Calculated properties

| Compound | Space group | System | Method | Remark | Volume per atom [Å³ per atom] | experiment |
|---|---|---|---|---|---|---|
| Pt3NiGeSi3 | Pm | external pressure of 16 GPa | GGA-PBEsol | - | 13 | - |
| FeNiSi2O6 | R-3 | +1% biaxial strain in the (0001) plane | GGA-PBE | - | 11 | - |
| BaPbTi2O6 | Amm2 | - | GGA-PBEsol | - | 13 | - |
| Ga7InP8 | P3m1 | - | RPBE | - | 22 | - |
| B2 WMo | - | (001)-plane biaxial strain: -0.75% | GGA-PBE | - | 16 | - |
| CeVO3 | Pm-3m | - | TPSS | doubtful | 12 | volume = 11.86 Å³/atom (diffraction) |
| Li2MnF6 | P4_2/mnm | - | r²SCAN | - | 10 | Li2MnF6 (P-3m1): volume = 10.44 Å³/atom (diffraction) |
| K2AuP | Cmcm | - | PBE+D3(BJ) | - | 27 | volume = 27.90 Å³/atom (diffraction) |
| SnGe | I2_12_12_1 | - | GFN1-xTB (tight binding) | - | 28 | - |
| NaAlSi | P4/nmm | - | SevenNet-l3i5 (machine-learned potential) | - | 21 | volume = 21.03 Å³/atom (diffraction) |
| Ga2In3BN6 | Cm | - | GGA-PBE | - | 13 | - |
| Ag3AsO3 | R3c | - | GGA-PBEsol | - | 14 | - |
| MnFeCo3Pd3 | P4mm | - | GGA-PBE | - | 13 | - |
| rutile FeF2 | - | (001)-plane biaxial strain: -1% | GGA-PBE | doubtful: it relaxed to a cell whose proportions differ from the given one's by over 8% | 12 | unstrained FeF2 (P42/mnm): volume = 12.16 Å³/atom (diffraction) |
| K5NaS3 | P-62m | - | SevenNet-0 (machine-learned potential) | - | 34 | - |
| Al2TeSe | R3m | - | PBE+D3(BJ) | - | 27 | - |
| GaAsP2Se6 | P21 | +1% biaxial strain in the (100) plane | GGA-PBEsol | - | 24 | - |
| Sc3In2N5 | I4/mmm | - | PET-MAD-S 1.6 (machine-learned potential) | - | 12 | - |
| NbWMo2Se8 | P-6m2 | -0.75% uniaxial strain along [1-100] | GFN1-xTB (tight binding) | doubtful: it relaxed to a cell whose proportions differ from the given one's by over 8% | 19 | - |
| MoWTe4 | P-6m2 | - | rev-vdW-DF2 | - | 25 | - |
| Mg2ZnO3 | Immm | (010)-plane biaxial strain: +1% | PET-MAD-S 1.6 (machine-learned potential) | - | 10 | - |
| WCu5 | P6_322 | external pressure of 12 GPa | PET-MAD-S 1.6 (machine-learned potential) | - | 12 | - |
| NbMoSe4 | P-6m2 | (0001)-plane biaxial strain: -3.6% | rev-vdW-DF2 | - | 20 | - |
| Li2PbTiO4 | I-4m2 | external pressure of 2 GPa | GGA-PBEsol | - | 12 | - |